| Crystal | Symmetry | System | Theory | V/N [A^3/atom] | lab value |
|---|---|---|---|---|---|
| Mg6Mo2O9 | P-1 | - | r2SCAN+U | 10 | - |
| chalcopyrite CdGeP2 | I-42d | - | r2SCAN meta-GGA | 22 | volume 22.15 Å³/atom (diffraction) |
| AuInHfF6 | P-1 | without spin polarization | r2SCAN meta-GGA | 15 | - |
| RbBeSb | I4/mmm | - | r2SCAN meta-GGA | 45 | - |
| NaLiCuOF2 | P-1 | - | r2SCAN meta-GGA | 10 | - |
| Ta2MoO7 | P2_1/c | - | r2SCAN+U+rVV10 | 12 | - |
| Ag5TiS4 | P-1 | - | r2SCAN+rVV10 | 19 | - |
| BaMn2O3 | Fdd2 | - | r2SCAN meta-GGA | 15 | BaMn2O3 (Immm): volume 14.23 Å³/atom (diffraction) |
| V2MoS6 | P6_3/mmc | - | r2SCAN+rVV10 | 18 | - |
| YGa3Ge | P2_1/m | - | r2SCAN meta-GGA | 20 | - |
| BaSnRuO5 | P-6m2 | - | r2SCAN meta-GGA | 13 | - |
| Fe5GeSi4 | P2_12_12_1 | - | r2SCAN meta-GGA | 11 | - |
| Ba2Y2S5 | Pnma | - | r2SCAN meta-GGA | 31 | - |
| TbSb2 | P4/nmm | - | r2SCAN+rVV10 | 27 | - |
| PaPt3 | Pm-3m | - | r2SCAN meta-GGA | 18 | - |
| Sr3YFeN4 | P21/m | - | r2SCAN meta-GGA | 18 | - |